First-principles data

CsCu2Br3 [Cmcm] was studied in PET-OMAD-S (machine-learned potential), where its volume equals 29.0 Å³/atom. In experiments on it, the volume is 29.52 Å³/atom (diffraction).
Within HSE06, Ge₃Hf₃N₈ [Cc, monoclinic] is found to have a calculated band gap of 3.52 eV.
hexagonal barium titanium oxide (+2% strain along [11̄00], no Poisson relaxation) was studied in PET-MAD-S 1.6 (machine-learned potential), where its energy relative to the unstrained cell equals 4.269 meV/atom and its uniaxial stress, positive in tension equals 5.073 GPa.
Cd2SSe [P3m1] (+3% biaxial strain in the (11-20) plane, other dimensions held) was studied in HSE06, where its calculated smallest direct gap equals 1.214 eV.
Within MACE-MPA-0 (machine-learned potential), BaHfNi₄Al₆ [P6/mmm, hexagonal] (-3% [11̄00] uniaxial strain) is found to have an energy relative to the unstrained cell of 5.522 meV/atom and a uniaxial stress, positive in tension of -3.752 GPa.
Zr₂S₃Se [P6̄m2, hexagonal] was studied in rev-vdW-DF2, where its lattice constant a equals 3.588 Å, its lattice constant c equals 24.73 Å, its density equals 4.308 g/cm³ and its mean distance to the nearest neighbour equals 2.606 Å.
CdSe [Fm-3m] was studied in rSCAN, where its energy relative to the wurtzite structure equals 111.9 meV/atom.
Within PBE+rVV10L, MoVS₂Se₂ [P6̄m2, hexagonal] (+1.5% isotropic strain within the (0001) plane) is found to have a magnetic moment of 0.12 μB/atom.
Within PET-OMAD-S (machine-learned potential), Ta₂Nb₃P₅ [Amm2, orthorhombic] (remark: without LO-TO splitting) is found to have a highest zone-center phonon of 378 cm-1.
Within r²SCAN, Pb₃Cd₂Se₅ [C2/m, monoclinic] (-1% isotropic strain within the (001) plane) is found to have an energy relative to the unstrained cell of 2.007 meV/atom and a mean in-plane stress, positive in tension of -1.101 GPa.
Within GGA-PBEsol, Fe₆GaSn [P4/mmm, tetragonal] (under an applied pressure of 10 GPa) is found to have a change in volume of -4.559 %.
Within SevenNet-l3i5 (machine-learned potential), Ge₂N₂O [Cmc2₁, orthorhombic] is found to have a volume of 14.2 Å³/atom. As measured, Ge2N2O (Cmc21) has a volume of 13.68 Å³/atom (diffraction).